Calculated properties

Task: estimate the PBE result for CrCuKN2 [P-4m2].
Answer: net magnetic moment 0.40 μB per atom

Q: What does PET-OMat-S (machine-learned potential) give for In2Pd2AgAu [P-6m2]?
A: The shear modulus (Hill average) is 13.05 GPa, the Young's modulus (Hill average) is 37.55 GPa, the elastic constant C11 is 145.4 GPa, the elastic constant C12 is 132.3 GPa, the elastic constant C13 is 52.54 GPa and the elastic constant C33 is 163.1 GPa.

Q: What does PBEsol+SOC give for hexagonal tungsten carbide (-3% biaxial strain in the (0001) plane)?
A: The density of states within about 0.2 eV of the Fermi level is 0.138 states/eV per atom.

Task: estimate the PBE result for Hg3SSeTe [P3m1].
Answer: lattice constant a 4.462 Å, lattice constant c 10.95 Å, density 7.388 g/cm³, mean distance to the nearest neighbour 2.683 Å, shortest distance from Te to its first shell of neighbours 2.824 Å and longest distance from Te to its first shell of neighbours 2.860 Å

Task: estimate the PBEsol result for elpasolite Cs2NaYBr6 [Fm-3m].
Answer: lattice constant a 11.23 Å, density 4.024 g/cm³ and mean distance to the nearest neighbour 3.007 Å
In the lab, Cs2NaYBr6 (Fm-3m) shows a = 11.305 Å (diffraction). In the lab, Cs2NaYBr6 (Fm-3m) shows a density of 3.9 g/cm³ (Ce-doped).

Task: estimate the PBE result for shandite-type SnInCo3S2 (+3% biaxial strain in the (11-20) plane).
Answer: lattice constant a 5.404 Å, lattice constant c 14.03 Å, density 6.815 g/cm³, mean distance to the nearest neighbour 2.326 Å, shortest distance from Sn to its first shell of neighbours 2.612 Å and longest distance from Sn to its first shell of neighbours 2.702 Å
As measured, unstrained SnInCo3S2 (R-3m) has a = 5.314, c = 13.488 Å (powder X-ray diffraction).

Task: estimate the PBEsol result for CoFe2Mn2 [Cm].
Answer: volume 10.1 Å³ per atom

Task: estimate the PBE result for AgSbTi2O6 [R3] (-0.75% biaxial strain in the (0001) plane).
Answer: strain normal to the (0001) plane 0.676 %

Q: What does rev-vdW-DF2 give for CdI2-type iron(II) bromide (+1% uniaxial strain along [11-20], other dimensions held)?
A: The mean distance to the nearest neighbour is 2.600 Å, the shortest distance from Br to its first shell of neighbours is 2.600 Å and the longest distance from Br to its first shell of neighbours is 2.610 Å.

Task: estimate the HSEsol result for LaCuOS [P4/nmm] (-3% uniaxial strain along [110]).
Answer: calculated smallest direct gap 2.807 eV
As measured, unstrained LaCuOS (P4/nmm) has a band gap of 3.1 eV (298 K).

Q: What does PBEsol give for ZnHgS2 [P3m1] (-2.4% biaxial strain in the (0001) plane) (remark: without LO-TO splitting)?
A: The highest zone-center phonon frequency is 335 cm⁻¹.

Q: What does PBEsol give for MgSn2O3 [Cmc21] (on the lattice of MgZn2O3)?
A: The calculated band gap is 0.00 eV.

Task: estimate the r2SCAN result for MoTi5C6 [C2/m].
Answer: formation energy -0.90 eV per atom

Q: What does PBE give for V2Ti2Si3Ge [Pm] (-2% uniaxial strain along [010])?
A: The density of states within about 0.2 eV of the Fermi level is 0.703 states/eV per atom, the energy relative to the unstrained cell is 3.085 meV/atom and the uniaxial stress, positive in tension is -3.425 GPa.

Task: estimate the PBEsol result for a sheet of NdLaSe6 (on the lattice of NdLaTe6).
Answer: density of states within about 0.2 eV of the Fermi level 0.858 states/eV per atom, spin polarisation near the Fermi level 54.65 % and largest spin moment on one atom 3.050 μB

Task: estimate the r2SCAN result for Pb2SSe [R-3m] (started as Cm).
Answer: calculated band gap 0.68 eV
As measured, PbS0.5Se0.5 (alloy, Fm-3m) has a band gap of 0.33 eV (300 K).

Q: What does PBEsol give for Sn3HfSe8 [Cmmm]?
A: The lattice constant a is 10.35 Å, the lattice constant b is 11.22 Å, the lattice constant c is 5.208 Å, the density is 6.404 g/cm³, the mean distance to the nearest neighbour is 2.784 Å and the shortest distance from Se to its first shell of neighbours is 2.616 Å.

Task: estimate the PET-OMat-S (machine-learned potential) result for Hf2P3I3 [Pm] (remark: doubtful: it includes the strain energy of another functional's geometry).
Answer: formation energy -0.43 eV per atom

Task: estimate the r2SCAN result for stannite HgCu2GeS4 [I-42m] (+1.5% biaxial strain in the (001) plane).
Answer: volume 20.1 Å³ per atom
Experimentally, unstrained HgCu2GeS4 (I-42m) has a volume of 19.84 Å³/atom (diffraction).

Q: What does GLLB-SC give for 3R-MoS2 [R3m] (at 0.5 GPa)?
A: The calculated smallest direct gap is 2.074 eV.

Task: estimate the r2SCAN result for K2SeBr6 [Fm-3m].
Answer: lattice constant a 10.49 Å, density 3.662 g/cm³ and mean distance to the nearest neighbour 2.830 Å
As measured, it has a = 10.36 Å (K2PtCl6 type).

Q: What does mBJ give for VTi3O8 [Cm]?
A: The net magnetic moment is 0.08 μB per atom.

Task: estimate the PBEsol result for calcium disilicide (CaSi2) [I4/mmm].
Answer: volume 19.4 Å³ per atom
Experiment gives CaSi2 (P-3m1) a volume of 22.25 Å³/atom (diffraction).

Task: estimate the Stillinger-Weber (force field) result for Zn2Hg3S3Se2 [R3m].
Answer: shear modulus (Hill average) 27.57 GPa, Young's modulus (Hill average) 73.17 GPa, elastic constant C11 110.6 GPa, elastic constant C12 51.93 GPa, elastic constant C13 48.72 GPa and elastic constant C33 115.2 GPa

Q: What does PW91 give for wurtzite zinc oxide (+2% uniaxial strain along [1-100]) (remark: without LO-TO splitting)?
A: The highest zone-center phonon frequency is 530 cm⁻¹.
As measured, unstrained ZnO (P63mc) has a highest zone-centre phonon of 551.7 cm⁻¹ (single crystal, 10 K, inelastic neutron scattering).

Task: estimate the LDA result for BiLiSbCl [R3m] (at 1 GPa).
Answer: volume 29.0 Å³ per atom

Task: estimate the PET-OMat-S (machine-learned potential) result for VTiO4 [Cmmm] (+1.5% biaxial strain in the (100) plane).
Answer: volume 10.8 Å³ per atom

Task: estimate the PBEsol result for AlCu2Co [R3m].
Answer: density of states within about 0.2 eV of the Fermi level 0.692 states/eV per atom, mean Fermi velocity 3.162 10⁵ m/s, spin polarisation near the Fermi level -44.36 %, largest spin moment on one atom 0.965 μB, Drude plasma energy (mean over directions) 5.105 eV and Drude plasma energy (in the basal plane) 5.099 eV

Q: What does LDA give for platinum diselenide (PtSe2) [Pa-3]?
A: The density of states within about 0.4 eV of the Fermi level is 0.574 states/eV per atom and the energy relative to the octahedral (1T) structure is 166.0 meV/atom.

Task: estimate the revTPSS result for Sn3SiGe2N6 [C2/m].
Answer: density of states within about 0.4 eV of the Fermi level 0.117 states/eV per atom

Task: estimate the PBE result for fluorite-type CuAl2 (-1.5% biaxial strain in the (001) plane).
Answer: density of states within about 0.2 eV of the Fermi level 0.284 states/eV per atom, mean Fermi velocity 11.24 10⁵ m/s, energy relative to the unstrained cell 3.898 meV/atom and mean in-plane stress, positive in tension -2.586 GPa

Task: estimate the PBE result for SnInNi [Amm2].
Answer: mean Fermi velocity 7.057 10⁵ m/s